{"formula": "BiNS2F6", "sg": "Cmmm", "xc": "revPBE0", "calculated band gap [eV]": 3.7}
{"formula": "AlBiS", "sg": "Cmc21", "xc": "vdW-DF2", "calculated band gap [eV]": 0.0}
{"formula": "CePd2Zn3", "sg": "P6/mmm", "case": "on the lattice of CeFe2Zn3", "xc": "r2SCAN", "calculated band gap [eV]": 0.0}
{"formula": "Mg2Hg3S2Te3", "sg": "Imm2", "case": "at 6 GPa", "xc": "GAM", "calculated band gap [eV]": 0.0}
{"formula": "Fr8HfZrTe8", "sg": "Amm2", "xc": "r2SCAN50", "calculated band gap [eV]": 5.0}
{"formula": "NaSrHfNbO6", "sg": "F-43m", "xc": "SCAN", "calculated band gap [eV]": 3.0}
{"formula": "MnCo2Ge", "sg": "Fm-3m", "case": "-3% (001) biaxial strain", "observed": "unstrained MnCo2Ge (L21 Heusler, Fm-3m): band gap = 0 eV (metallic, no gap)", "xc": "MS-PBEl", "calculated band gap [eV]": 0.0}
{"formula": "RbMoTeO6", "sg": "P-31c", "xc": "HSE06", "calculated band gap [eV]": 0.0}
{"formula": "LaCe2Fe3Ge9", "sg": "Fmm2", "xc": "HSE06", "calculated band gap [eV]": 0.0}
{"formula": "ordered Hg0.5Zn0.5Se", "sg": "Cm", "case": "Pm atomic arrangement with 50% mixed pairs", "xc": "vdW-DF-cx", "calculated band gap [eV]": 0.0}
{"formula": "Co2PdSe4", "sg": "P1", "case": "Cm order", "xc": "HSEsol", "calculated band gap [eV]": 0.0}
{"formula": "MnSb2O6", "sg": "P42/mnm", "observed": "MnSb2O6 (P321): band gap = 1.78 eV (nanostructure, photoacoustic spectroscopy)", "xc": "PBEsol", "remark": "not the ground state", "calculated band gap [eV]": 0.0}
{"formula": "Cu5Zn4Sn", "sg": "P4/mmm", "xc": "LDA (VWN)", "calculated band gap [eV]": 0.0}
{"formula": "ordered In0.75Ga0.25As", "sg": "Amm2", "observed": "In0.75Ga0.25As (alloy, F-43m): band gap = 0.57 eV (13 K, photoluminescence)", "xc": "r2SCAN50", "calculated band gap [eV]": 3.0}
{"formula": "FeMnPtPd2Ni3", "sg": "Pm", "case": "3 GPa", "xc": "PBEsol", "calculated band gap [eV]": 0.0}
{"formula": "C2H8FN4O4P", "sg": "Cc", "case": "-1.5% [001] uniaxial strain", "xc": "HSE06+D3", "calculated band gap [eV]": 6.7}